Computed values

DFT-PBEsol run on Y₅RhPd₄(1 0 1) surface [P4/mmm, No. 123], slab thickness = 10.1 Å finished: WF = 3.61 eV
PET-OMat-S (machine-learned potential) run on RbAuC2 [P4/mmm], (110) surface, 12.6 Å film finished: surface energy γ = 0.09 J/m²
DFT-PBEsol run on BaSr₂Mg [C2/m, No. 12] finished: electronic DOS in a window of about ±0.4 eV centered on the Fermi energy = 1.180 states/eV per atom
GW (G0W0@PBEsol) run on GaCuO₂ [Cmcm, No. 63] finished: computed band gap = 2.13 eV [experimental value: GaCuO2 (phase not stated): optical gap = 3.6 eV (direct absorption edge, at F and L points)]
BEEF-vdW run on BaIr [P6₃/mmc, No. 194] (remark: doubtful: it includes the strain energy of another functional's geometry) finished: formation enthalpy = -0.26 eV/atom
DFT-HSE06 run on Ge3Si5C6 [Cm] finished: electronic DOS in a window of about ±0.4 eV centered on the Fermi energy = 0.097 states/eV per atom
DFT-r2SCAN run on Mn₃Ni(1 0 0) surface [I4/mmm, No. 139], slab thickness = 7.0 Å (remark: doubtful) finished: WF = 4.23 eV
DFT-PBEsol run on Fe₂Co₅Si [Pbam, No. 55] finished: lowest zone-center optical phonon frequency (negative if imaginary) = 58.17 cm-1
DFT-PBEsol run on PdAuAg₄(0 1 0) surface [C2/m, No. 12], slab thickness = 6.1 Å finished: surface energy γ = 1.29 J/m²
DFT (LDA) run on Sr2IrNiO6 [I4/m], (100) surface, 5.5 Å film finished: magnetic moment = 0.24 μB per atom
DFT-PBEsol run on FrNbF6 [R-3], (11-20) surface, 12.2 Å film finished: computed minimum vertical band gap = 5.497 eV
DFT-PBEsol run on InGaAlAs₃ [P3m1, No. 156] finished: average volume per atom = 24.6 A^3/atom
PBEsol0 run on Ga3AlN4 [P3m1] finished: computed largest spacing between adjacent energy levels near the Fermi level = 4.272 eV, computed energy of the lowest unoccupied state relative to the highest occupied state = 4.272 eV [experimental value: Ga3AlN4 (alloy, P63mc): band gap = 3.95 eV (film, 106 nm, 300 K, spectroscopic ellipsometry)]
LAK run on Rb₂MgFeH₆(11-20) surface [P-3m1, No. 164], slab thickness = 11.9 Å (remark: doubtful: it includes the strain energy of another functional's geometry) finished: surface energy γ = 0.39 J/m²
DFT-HSE06 run on Cs₂TeCl₄Br₂(1 0 0) surface [I4/mmm, No. 139], slab thickness = 3.8 Å finished: computed band gap = 3.53 eV
HISS run on BaBi₃(1 1 1) surface [Pm-3m, No. 221], slab thickness = 5.8 Å (remark: doubtful) finished: WF = 3.28 eV
PBEsol+DMFT run on VFe₆Ir [P4/mmm, No. 123], neutral Ir_Fe (site 2 of 3), 32 atoms/cell finished: largest local d moment surviving at long times in the paramagnet = 2.177 μB, largest instantaneous d-shell moment m_inst = 2.575 μB
SevenNet-0 (machine-learned potential) run on V₄InC₂Sb [P-6m2, No. 187], Ta_V (site 2 of 2), 1 of 16 replaced finished: ΔE_sub = -0.24 eV
DFT-r2SCAN run on ordered Hf₀.₅Zr₀.₅NiGe₂ [P4mm, No. 99], Y_Zr, 1 of 4 replaced finished: cell parameter a = 3.819 angstrom, unit cell dimension c = 8.905 angstrom, ⟨d_NN⟩ (dopant site, 12-fold coordination) = 2.959 angstrom, relative variation of the volume per atom = 1.600 %
DFT-PBEsol run on CrRhAs [P31m, No. 157], vanadium on the Cr site, 1 of 9 replaced (remark: not the ground state; doubtful) finished: ΔE_sub = -0.97 eV
AM05 run on Hf₃S [I-4, No. 82] finished: electronic DOS in a window of about ±0.4 eV centered on the Fermi energy = 0.692 states/eV per atom
PET-MAD-S 1.6 (machine-learned potential) run on RhCu₅ [Cmmm, No. 65] finished: G_Hill = 58.90 GPa, E_VRH = 156.2 GPa, ν_H = 0.326, longitudinal sound velocity v_l (polycrystalline) = 4.836 km/s, transverse acoustic velocity v_T in polycrystalline form = 2.459 km/s, Θ_D (elastic) = 358.9 K
PET-OMAD-S (machine-learned potential) run on BaMg2Au [Cmcm] finished: bulk modulus = 32 GPa
r²SCAN+SOC run on Y3LuSi4 [Cm] finished: formation enthalpy = -0.90 eV/atom